DFT results

[r²SCAN] BiLi2SbSe4 in P2/m, lattice fixed to that of Li2BiSbS4 (remark: without LO-TO splitting): highest zone-center phonon frequency = 289 cm-1
[MACE-MPA-0 (machine-learned potential)] CrNb10Re in I4/mmm (remark: without LO-TO splitting): highest zone-center phonon frequency = 232 cm-1
[r²SCAN] Na2Se5 in C2/m, on the lattice of Na2Te5 (remark: without LO-TO splitting): highest zone-center phonon frequency = 262 cm-1
[SevenNet-0 (machine-learned potential)] Ag2Pd in P-3m1 (remark: without LO-TO splitting): highest zone-center phonon frequency = 148 cm-1
[PET-OMat-S (machine-learned potential)] NaIrTe2 in P63/mmc, +1.5% biaxial strain in the (0001) plane (remark: without LO-TO splitting): highest zone-center phonon frequency = 167 cm-1
[PET-OMAD-S (machine-learned potential)] Ti6PdPb in Pm-3 (remark: without LO-TO splitting): highest zone-center phonon frequency = 274 cm-1
[SevenNet-0 (machine-learned potential)] CrNZr2 in R-3m (remark: without LO-TO splitting): highest zone-center phonon frequency = 493 cm-1
[PBEsol] Mg4Zn2In in R-3m (remark: without LO-TO splitting): highest zone-center phonon frequency = 245 cm-1
[r²SCAN+rVV10] Br2CdFTl in P21/m, (001) plane strained biaxially by +1%, remaining dimensions unchanged (remark: without LO-TO splitting): highest zone-center phonon frequency = 329 cm-1
[MACE-MPA-0 (machine-learned potential)] BSeTiZr in P-6m2 (remark: without LO-TO splitting): highest zone-center phonon frequency = 417 cm-1
[HSE06] BaGaGeSr in Amm2 (remark: without LO-TO splitting): highest zone-center phonon frequency = 178 cm-1
[r²SCAN] Al3As2P in P3m1, +2% [1-100] uniaxial strain (remark: without LO-TO splitting): highest zone-center phonon frequency = 433 cm-1
[HSE06] ZnYSn2 in I4/mmm (remark: without LO-TO splitting): highest zone-center phonon frequency = 179 cm-1
[HSE06] NbPt3 in Pm-3m (remark: without LO-TO splitting): highest zone-center phonon frequency = 165 cm-1
[B1WC] aluminium niobate in F-43m (remark: without LO-TO splitting): highest zone-center phonon frequency = 1061 cm-1
[HSE06] CdPb4STe4 in R-3m, +3% [1-100] uniaxial strain, lateral dimensions fixed (remark: without LO-TO splitting): highest zone-center phonon frequency = 185 cm-1
[PBEsol] WAg5 in R32 (remark: without LO-TO splitting): highest zone-center phonon frequency = 184 cm-1
[PBEsol] BrIP2Zn4 in I-4 (remark: without LO-TO splitting): highest zone-center phonon frequency = 407 cm-1
[PBEsol] O6Sr2VW in Fm-3m (remark: not the ground state; without LO-TO splitting): highest zone-center phonon frequency = 679 cm-1
[r²SCAN+rVV10] Sb2SnTe4 in R-3m, -1.5% [1-100] uniaxial strain (remark: without LO-TO splitting): highest zone-center phonon frequency = 170 cm-1; vs experiment: unstrained Sb2SnTe4 (rhombohedral septuple-layer, R-3m): highest zone-centre phonon = 162.4 cm⁻¹ (single crystal, 300 K, Raman)
[r²SCAN] Cd2MgSeTe2 in Cm (remark: without LO-TO splitting): highest zone-center phonon frequency = 280 cm-1
[SevenNet-0 (machine-learned potential)] BaPdO3 in P6322 (remark: without LO-TO splitting): highest zone-center phonon frequency = 582 cm-1
[PBEsol] CrRh4 in I4/m, -1% uniaxial strain along [100] (remark: without LO-TO splitting): highest zone-center phonon frequency = 238 cm-1
[rev-vdW-DF2] SnWS3Se in P3m1 (remark: without LO-TO splitting): highest zone-center phonon frequency = 342 cm-1
[PET-OMat-S (machine-learned potential)] Zr2WIn in P4/mmm (remark: without LO-TO splitting): highest zone-center phonon frequency = 214 cm-1
[PBEsol] Ge2NiPd2Ru in P-4m2, +0.5% [001] uniaxial strain (remark: without LO-TO splitting): highest zone-center phonon frequency = 284 cm-1
[PET-OMat-S+D3(BJ) (machine-learned potential)] zirconium(IV) sulfide in P63mc, +3% [11-20] uniaxial strain (remark: without LO-TO splitting): highest zone-center phonon frequency = 340 cm-1; vs experiment: unstrained ZrS2 (1T trigonal, P-3m1): highest zone-centre phonon = 334 cm⁻¹ (300 K, micro-Raman spectroscopy)
[PBEsol] MoNb3W2 in P2/m, +1.5% [001] uniaxial strain (remark: without LO-TO splitting): highest zone-center phonon frequency = 247 cm-1
[PBEsol] sodium gallate in R-3m, (0001) biaxial strain, ε = +1% (remark: without LO-TO splitting): highest zone-center phonon frequency = 543 cm-1
[MACE-MPA-0 (machine-learned potential)] cubic spinel cadmium indate, (111) biaxial strain, ε = -2.4% (remark: without LO-TO splitting): highest zone-center phonon frequency = 594 cm-1
[PBEsol] CaHfO5Si in C2/c (remark: without LO-TO splitting): highest zone-center phonon frequency = 961 cm-1
[PET-MAD-S 1.6 (machine-learned potential)] A15 V3Sn in Pm-3n, -1.5% uniaxial strain along [110] (remark: without LO-TO splitting): highest zone-center phonon frequency = 267 cm-1